Simulation summary

crystal & space group & functional & average volume per atom [Å^3/atom] & experiment \\
\hline
Sc$_{2}$RuPd & Fm$\bar{3}$m & r²SCAN & 16.9 & - \\
MgZnSi & F$\bar{4}$3m & HSE06 & 17.9 & - \\
ordered GeI$_{0.5}$Cl$_{3.5}$ & Cm & rev-vdW-DF2 & 31.6 & - \\
CsRh$_{2}$Bi$_{2}$ & I4/mmm & r²SCAN & 29.4 & - \\
Ba3LuSb2O9 & C2/m & r²SCAN & 14.8 & - \\
RbSnF$_{3}$ & R3c & r²SCAN & 21.4 & RbSnF3 (P21/c): volume 20.64 Å³/atom (296 K, diffraction) \\
LiThPt & P$\bar{6}$2m & r²SCAN & 21.1 & - \\
Sr$_{3}$CdZn$_{5}$O$_{9}$ & Cc & r²SCAN & 14.7 & - \\
MgAgAl & Amm2 & r²SCAN & 18.2 & - \\
NaMnBi & P63mc & r²SCAN+rVV10 & 25.1 & - \\
lutetium oxide iodide & R$\bar{3}$m & r²SCAN+rVV10 & 22.2 & LuOI (P4/nmm): volume 22.80 Å³/atom (293 K, diffraction) \\
KNbSe$_{2}$ & P$\bar{6}$m2 & r²SCAN+rVV10 & 22.5 & KNbSe2 (P63/mmc): volume 22.34 Å³/atom (diffraction) \\
bismuth orthophosphate & C2 & PBEsol & 13.2 & BiPO4 (P21/m): volume 13.44 Å³/atom (diffraction) \\
TaRuP & Pnma & r²SCAN & 13.9 & - \\
LiPCl$_{6}$ & R$\bar{3}$ & r²SCAN & 21.8 & - \\
CaAl$_{2}$Sb$_{2}$ & R$\bar{3}$m & r²SCAN+rVV10 & 28.2 & - \\
Ag$_{3}$RhNb$_{2}$S$_{6}$ & R$\bar{3}$m & r²SCAN & 19.2 & - \\
PbTe2 & I4/mcm & r²SCAN+rVV10 & 33.0 & - \\
NaNi2S3 & R-3m & r²SCAN & 18.1 & - \\
SrPb & Cmcm & r²SCAN & 36.5 & volume 35.66 Å³/atom (diffraction) \\
CsBi$_{2}$ClF$_{6}$ & Pnnm & r²SCAN+rVV10 & 18.5 & - \\
sodium metaantimonite & C2/c & r²SCAN & 15.5 & - \\
LiOsBe3Si & R3m & PBEsol & 9.9 & - \\
MgBeAs$_{2}$ & C2/m & r²SCAN & 18.1 & - \\